Mn3 Si1 (Fm-3m, No. 225) by rev-vdW-DF2 (remark: in its own antiferromagnetic order) => net magnetic moment μ 0.00 μB/atom
Th2S3 (Pnma) by PBEsol => net magnetic moment μ 0.00 μB/atom
D03 Fe3Ga by optB88-vdW => net magnetic moment μ 1.51 μB/atom
spinel MnFe2O4 by vdW-DF2 => net magnetic moment μ 0.71 μB/atom [experiment: saturation moment per atom = 0.714 μB (spinel)]
Cl4 Cs2 Cu1 (Pnma, No. 62) by MS2 (remark: in its own antiferromagnetic order) => net magnetic moment μ 0.00 μB/atom [experiment: Cl4 Cs2 Cu1 (I4/mmm): saturation moment per atom = 0.1457 μB (along c, 2 K, magnetometry)]
Cu2CoSnS4 (I-42m) by PBE+D3 (remark: D3 may have made this false; in its own antiferromagnetic order) => net magnetic moment μ 0.00 μB/atom
rutile-type MnF2 by revPBE+D3 (remark: D3 may have made this false; in its own antiferromagnetic order) => net magnetic moment μ 0.00 μB/atom
C14 HfMn2 (P63/mmc) by revPBE (remark: in its own antiferromagnetic order) => net magnetic moment μ 0.00 μB/atom
dwornikite (NiSO4·H2O) by r2SCAN+D4 (remark: in its own antiferromagnetic order) => net magnetic moment μ 0.00 μB/atom
NaCl-type CeS by vdW-DF-cx => net magnetic moment μ 0.00 μB/atom
O4 P1 Yb1 (I41/amd, No. 141) by PBEsol => net magnetic moment μ 0.17 μB/atom
Cr1 P4 (C2/c, No. 15) by r2SCANh => net magnetic moment μ 0.40 μB/atom
Ir3Ge7-type Mo3Sb7 by BEEF-vdW => net magnetic moment μ 0.00 μB/atom
Ba2YCu4O8 (Cmmm) by r2SCAN+rVV10 (remark: in its own antiferromagnetic order) => net magnetic moment μ 0.00 μB/atom
mcconnellite (CuCrO2) by revTPSS (remark: in its own antiferromagnetic order) => net magnetic moment μ 0.00 μB/atom
NbMn2 (P63/mmc) by LDA => net magnetic moment μ 0.00 μB/atom
CeIr2 (Fd-3m) by revTPSS => net magnetic moment μ 0.00 μB/atom
Au2 V1 (Cmcm, No. 63) by rev-vdW-DF2 (remark: in its own antiferromagnetic order) => net magnetic moment μ 0.00 μB/atom
V2CAs (P63/mmc) by BEEF-vdW => net magnetic moment μ 0.00 μB/atom
Heusler Co2TiSn (Fm-3m) by LDA => net magnetic moment μ 0.42 μB/atom [experiment: saturation moment per atom = 0.482 μB (L2_1)]
I5 La1 O16 V1 (P21/c, No. 14) by r2SCAN+D3 => net magnetic moment μ 0.04 μB/atom
Sn3 Y5 (P63/mcm, No. 193) by optB86b-vdW => net magnetic moment μ 0.00 μB/atom
orthorhombic LiCuVO4 by r2SCAN+D3 (remark: in its own antiferromagnetic order) => net magnetic moment μ 0.00 μB/atom [experiment: saturation moment per atom = 0.1643 μB (single crystal, in a saturating field, along c, 1.3 K, pulsed-field magnetisation)]
CsGdZnTe3 (Cmcm) by PBE (remark: in its own antiferromagnetic order) => net magnetic moment μ 0.00 μB/atom
zinc-blende MnS by PBE0 (remark: in its own antiferromagnetic order) => net magnetic moment μ 0.00 μB/atom
spessartine garnet Mn3Al2Si3O12 by SCAN (remark: in its own antiferromagnetic order) => net magnetic moment μ 0.00 μB/atom
Co2MnSn (Fm-3m) by MS2 => net magnetic moment μ 1.25 μB/atom [experiment: saturation moment per atom = 1.27 μB (saturation magnetisation)]
Ba2 Bi1 Fe1 S5 (Pnma, No. 62) by B3LYP (remark: in its own antiferromagnetic order) => net magnetic moment μ 0.00 μB/atom
Hf1 Rh3 (Pm-3m, No. 221) by vdW-DF2 => net magnetic moment μ 0.00 μB/atom
alpha-Co2Si by AM05 => net magnetic moment μ 0.13 μB/atom
cubic Laves phase LaRu2 by vdW-DF2 => net magnetic moment μ 0.00 μB/atom
alpha-Mn3O4 by HSE06 (remark: in its own antiferromagnetic order) => net magnetic moment μ 0.00 μB/atom [experiment: saturation moment per atom = 0.264 μB (body-centred tetragonal)]